DFT results

## Si2CN4 (Aea2), -3% biaxial strain in the (010) plane
hybrid DFT (HSE06) results
calculated lowest direct bandgap: 5.790 eV
strain energy per atom: 14.23 meV/atom
half-trace of the in-plane stress tensor (compression negative): -5.840 GPa

## H8NC3Cl (P21/c), +1.2% uniaxial strain along [010]
DD-RSH-CAM results
calculated lowest direct bandgap: 9.487 eV

## Al2HfF8 (C2/m, no. 12), -1% biaxial strain in the (010) plane
GW (G₀W₀@HSE06) results
calculated lowest direct bandgap: 6.714 eV

## C2H3AgClN (P2_1/m, no. 11), at 0.5 GPa
HSE06+D3 results
calculated lowest direct bandgap: 4.528 eV
hole effective mass (harmonic mean over directions): 2.357 m₀

## SbInF6 (R-3, no. 148), -0.75% biaxial strain in the (0001) plane
sX-LDA results
calculated lowest direct bandgap: 4.663 eV

## Cd4AtI7 (Cm, no. 8)
HSE12 results
calculated lowest direct bandgap: 3.123 eV

## HgCu2SiSeTe3 (Cm, no. 8), +2% biaxial strain in the (100) plane
hybrid DFT (HSE06) results
calculated lowest direct bandgap: 0.623 eV

## Pb2ZnWO6 (I4/m), at 12 GPa
hybrid DFT (HSE06) results
calculated lowest direct bandgap: 3.576 eV

## AlSCl (R3m, no. 160)
HSE06+D3 results
calculated lowest direct bandgap: 5.209 eV
median optical transition energy E_med: 9.377 eV

## MgGaSiN3 (Cc)
hybrid DFT (HSE06) results
calculated lowest direct bandgap: 5.071 eV
median optical transition energy E_med: 10.16 eV

## Y2Sr2O5 (P4/mmm, no. 123), on the lattice of Sr2Sc2O5
DFT (r2SCAN) results
calculated lowest direct bandgap: 3.390 eV

## SnIn2I4 (C2/m, no. 12)
SG4 results
calculated lowest direct bandgap: 1.552 eV

## Ba2Zn2PBiO (Cm)
r2SCAN0 results
calculated lowest direct bandgap: 1.650 eV

## TiCaBaSe4 (P2_1/m, no. 11)
DFT (LDA) results
calculated lowest direct bandgap: 1.573 eV

## SnGe4Si7 (Cm, no. 8), -2% biaxial strain in the (010) plane
DFT (r2SCAN) results
remark: doubtful: the gap is so narrow that the bands may be crossed or inverted
calculated lowest direct bandgap: 0.284 eV

## Y2Se3 (Ia-3, no. 206)
rMS-RPBEl results
calculated lowest direct bandgap: 2.135 eV

## Ga2Al2In3P2As5 (Cm, no. 8)
DFT-PBEsol results
calculated lowest direct bandgap: 0.615 eV

## TiBaSe3 (P3m1, no. 156), on the lattice of BaTiS3
hybrid DFT (HSE06) results
calculated lowest direct bandgap: 1.181 eV
measured: unstrained TiBaSe3 (P31c): band gap = 0.2 eV (lowest absorption edge in polarised infrared transmission)

## tetragonal MgF2, +3% biaxial strain in the (110) plane
QSGW results
calculated lowest direct bandgap: 13.45 eV
measured: unstrained MgF2 (P42/mnm): band gap = 12.0 eV

## SnO2 (P6_222, no. 180)
rev-vdW-DF2 results
calculated lowest direct bandgap: 1.750 eV
measured: SnO2 (rutile, P42/mnm): band gap = 3.8 eV (powder, UV-vis-NIR diffuse reflectance)

## ordered Ge0.25Si0.75O2 (Cmmm, no. 65)
DFT (LDA) results
calculated lowest direct bandgap: 3.806 eV

## SnSr3Te4 (Pmm2, no. 25), +1% uniaxial strain along [001]
hybrid DFT (HSE06) results
calculated lowest direct bandgap: 1.301 eV
strain energy per atom: 0.456 meV/atom
σ (uniaxial, tension positive): 0.419 GPa

## TaYN2O (Pmc2_1, no. 26), at 5 GPa
SOGGA results
calculated lowest direct bandgap: 2.573 eV
measured: TaYN2O (alloy, Pnma) at ambient pressure: band gap = 2.1 eV (diffuse reflectance)

## BaCu2O2 (I41/amd), +3% uniaxial strain along [001], other dimensions held
B3PW91 results
calculated lowest direct bandgap: 3.296 eV